At the PBE0 level, 2H-SnS2 in P-3m1 (remark: without LO-TO splitting) shows a highest-frequency Γ mode without LO–TO splitting of 356 cm^-1. In experiments on SnS2 (P-3m1), the highest zone-centre phonon is 339 cm⁻¹ (single crystal, room-temperature far-infrared reflectivity).
At the optB86b-vdW level, Sn2Rh in I4/mcm shows a V/N of 19.8 A^3/atom. When it is measured, the volume is 19.25 Å³/atom (diffraction).